Calculations on orthorhombic Ta₂Nb₂AsP₃ [Pmm2] (-2.4% uniaxial strain along [100]) with PET-OMat-S (machine-learned potential) yield an energy relative to the unstrained cell of 6.748 meV/atom and a uniaxial stress, positive in tension of -5.430 GPa.

Calculations on PtCd [R-3m] with GGA-PBE yield a calculated band gap of 0.00 eV.

With PET-OMat-S (machine-learned potential), we obtain for an ultrathin sheet of Sb₄S₃SeTe₂ (+4% uniaxial strain along a shortest lattice vector, other dimensions held) a lowest optical phonon at the zone centre (negative if imaginary) of -57.79 cm⁻¹.

With GGA-PBEsol, we obtain for monoclinic CoNi₂Pd intermetallic [P2/m] an energy of formation of 0.08 eV per atom.

With HSE06@PBE, we obtain for trigonal Zn₆S₃SeTe₂ [P3m1] a calculated band gap of 0.94 eV.

With TASK, we obtain for orthorhombic WHfSi₂O₈ [Imm2] a calculated band gap of 1.04 eV.

Calculations on cubic CsPbBr3 [Pm-3m] with PBEsol+D3(BJ) yield a hole mass (harmonic mean over directions) of 0.146 m_e. In the lab, CsPbBr3 (Pnma) shows a hole mass of 0.24 m_e (single crystal, angle-resolved photoelectron spectroscopy).

With GGA-PBEsol, we obtain for 2H-silver (started as hcp) a volume of 16.6 Å³ per atom. Experimentally, it has a volume of 17.81 Å³/atom (diffraction).

With Stillinger-Weber (force field), we obtain for trigonal Cd₂SSe [P3m1] (+1% uniaxial strain along [0001]) (remark: without LO-TO splitting) a top optical phonon of 361 cm⁻¹.

With r²SCAN, we obtain for cubic PtInSn intermetallic [F4̄3m] (+2.4% uniaxial strain along [001]) a calculated band gap of 0.00 eV.

Calculations on trigonal TaNbC₂ (tantalum niobium carbide) [P3̄m1] with WC yield a density of states within about 0.4 eV of the Fermi level of 0.331 states/eV per atom.

With PBE+D3(BJ), we obtain for monoclinic W₃MoTeSe₇ [Pm] (-3% biaxial strain in the (001) plane) a longest distance from Se to its first shell of neighbours of 2.613 Å and a strain normal to the (001) plane of 2.859 %.

Calculations on shandite-type Ni₃Pb₂Se₂ (-0.75% biaxial strain in the (10-10) plane) with GGA-PBE yield a volume of 19.8 Å³ per atom. Experiment gives unstrained Ni3Pb2Se2 (R-3m) a volume of 18.59 Å³/atom (diffraction).

Calculations on an ultrathin sheet of HfSeTe with r²SCAN yield a density of states within about 0.2 eV of the Fermi level of 0.147 states/eV per atom.

With GGA-PBEsol, we obtain for orthorhombic InGa intermetallic [Aem2] a calculated band gap of 0.00 eV.

With GGA-PBEsol, we obtain for monoclinic CoNi₃SiPb₃ [Pm] an energy of formation of 0.03 eV per atom.

With GFN1-xTB (tight binding), we obtain for Ga2AlAs3 [Imm2] (+1.6% uniaxial strain along [010], other dimensions held) an energy relative to the unstrained cell of 1.826 meV/atom and a uniaxial stress, positive in tension of 1.506 GPa.

With GGA-PBEsol, we obtain for rhombohedral KLuS₂ (potassium lutetium sulfide) [R3̄m] (+3% biaxial strain in the (10-10) plane, other dimensions held) a lowest optical phonon at the zone centre (negative if imaginary) of 81.46 cm⁻¹, a mean electronic relative permittivity of 4.982 and a long-wavelength refractive index (mean over directions) of 2.232.

With rSCAN, we obtain for W4Mo3 [Fmm2] (+1% uniaxial strain along [010]) a density of states within about 0.2 eV of the Fermi level of 0.469 states/eV per atom, an energy relative to the unstrained cell of 1.887 meV/atom and a uniaxial stress, positive in tension of 3.917 GPa.

With TPSS, we obtain for HfNbAlC [P-3m1] (P-3m1 order with 17% unlike pairs) a density of states within about 0.4 eV of the Fermi level of 0.350 states/eV per atom.

With SevenNet-l3i5+D3(BJ) (machine-learned potential), we obtain for tetragonal Sr₂ScTaO₆ (strontium scandium tantalum oxide) [P4/mmm] an energy of formation of -3.23 eV per atom.

With LDA, we obtain for orthorhombic GaAlPSb [Pmm2] a shear modulus (Hill average) of 38.72 GPa, a Young's modulus (Hill average) of 97.72 GPa, a Poisson's ratio (Hill average) of 0.262, a Vickers hardness (empirical estimate) of 5.847 GPa and a longitudinal speed of sound in a polycrystal of 5.275 km/s.

With GGA-PBEsol, we obtain for rhombohedral FeAlO₃ (iron aluminum oxide) [R32] (remark: not the ground state) a lattice constant a of 4.926 Å, a lattice constant c of 13.26 Å, a density of 4.676 g/cm³ and a mean distance to the nearest neighbour of 1.905 Å.

Calculations on orthorhombic Rb₂Pd₃Se₄ (rubidium palladium selenide) [Fddd] (-1% uniaxial strain along [010]) with PET-MAD-S 1.6 (machine-learned potential) yield an energy relative to the unstrained cell of 0.213 meV/atom and a uniaxial stress, positive in tension of -0.259 GPa.